{"compound": "KCu4Se3", "space_group": "P4/mmm", "method": "r2SCAN", "volume [Å³/atom]": 19.4}
{"compound": "V2Os", "space_group": "P-3m1", "method": "r2SCAN", "volume [Å³/atom]": 13.3}
{"compound": "marcasite-type ruthenium ditelluride", "method": "r2SCAN", "volume [Å³/atom]": 23.1, "observed": "volume = 22.66 Å³/atom (diffraction)"}
{"compound": "cubic monocalcium silicate perovskite", "method": "r2SCAN", "volume [Å³/atom]": 9.1, "observed": "CaSiO3 (P-1): volume = 12.18 Å³/atom (diffraction)"}
{"compound": "Ti2ZnB2", "space_group": "P4/mbm", "method": "r2SCAN", "volume [Å³/atom]": 11.0}
{"compound": "Cs3Mn2GeCl9", "space_group": "P63/mmc", "method": "r²SCAN+rVV10", "volume [Å³/atom]": 27.6}
{"compound": "K3SbS4", "space_group": "R3c", "method": "r2SCAN", "volume [Å³/atom]": 29.3, "observed": "K3SbS4 (Cmc21): volume = 29.12 Å³/atom (diffraction)"}
{"compound": "CaTl2Pb", "space_group": "P3121", "method": "r2SCAN", "volume [Å³/atom]": 28.7}
{"compound": "Ni2HfTe2", "space_group": "P-3m1", "method": "PBE", "volume [Å³/atom]": 23.5}
{"compound": "NaAsTe2", "space_group": "C2/c", "method": "r2SCAN", "volume [Å³/atom]": 31.6}
{"compound": "pyrargyrite silver orthothioantimonite", "method": "r2SCAN", "volume [Å³/atom]": 22.8, "observed": "volume = 21.94 Å³/atom (diffraction)"}
{"compound": "Sr4SnS5", "space_group": "Imm2", "method": "HSE06", "volume [Å³/atom]": 27.1}
{"compound": "La4Ge3", "space_group": "I-43d", "method": "r2SCAN", "volume [Å³/atom]": 29.6}
{"compound": "beta-thorium diarsenide", "method": "r2SCAN", "volume [Å³/atom]": 24.2, "observed": "volume = 23.86 Å³/atom (diffraction)"}
{"compound": "ScRu2Sb", "space_group": "Fm-3m", "method": "r²SCAN+rVV10", "volume [Å³/atom]": 15.8}
{"compound": "YbZnSi", "space_group": "P-6m2", "method": "r2SCAN", "volume [Å³/atom]": 19.9}
{"compound": "CsLaTiO4", "space_group": "P4/nmm", "method": "r2SCAN", "volume [Å³/atom]": 16.5}
{"compound": "Tc6RuRh", "space_group": "Amm2", "method": "r2SCAN", "volume [Å³/atom]": 14.0}
{"compound": "Na2PdCl5", "space_group": "P-1", "method": "r²SCAN+rVV10", "volume [Å³/atom]": 23.5}
{"compound": "Na3HSe", "space_group": "Pm-3m", "method": "r²SCAN+rVV10", "volume [Å³/atom]": 17.9}
{"compound": "KCdSb", "space_group": "P213", "method": "r2SCAN", "volume [Å³/atom]": 36.5}
{"compound": "tungsten(IV) oxide", "space_group": "Pbcn", "method": "r2SCAN", "volume [Å³/atom]": 10.9, "observed": "WO2 (P21/c): volume = 11.09 Å³/atom (diffraction)"}
{"compound": "Zn4P2Se", "space_group": "R-3m", "method": "r²SCANh", "volume [Å³/atom]": 20.4}
{"compound": "ordered In0.25Ga0.75As0.25P0.75", "space_group": "Pmm2", "method": "HSE06", "volume [Å³/atom]": 22.2}
{"compound": "Sr3O2(O2)", "space_group": "C2/m", "method": "r2SCAN", "volume [Å³/atom]": 16.1}
{"compound": "CaZnPCl", "space_group": "P63mc", "method": "HSE06", "volume [Å³/atom]": 23.0}
{"compound": "SrZnSb2", "space_group": "P4/nmm", "method": "PBEsol", "volume [Å³/atom]": 26.6, "observed": "SrZnSb2 (Pnma): volume = 28.08 Å³/atom (diffraction)"}
{"compound": "Fe2RhPt", "space_group": "I4/mmm", "method": "r2SCAN", "volume [Å³/atom]": 13.5}
{"compound": "tin(II) selenide", "space_group": "Pnma", "method": "HSE06+D3", "volume [Å³/atom]": 25.1, "observed": "SnSe (Fm-3m): volume = 27.27 Å³/atom (diffraction)"}
{"compound": "TiFeCoAl", "space_group": "P4/nmm", "method": "r2SCAN", "volume [Å³/atom]": 12.0}
{"compound": "TiPd8", "space_group": "I4/mmm", "method": "r2SCAN", "volume [Å³/atom]": 14.8}
{"compound": "Li6HfTi2N6", "space_group": "P-3", "method": "r2SCAN", "volume [Å³/atom]": 9.3}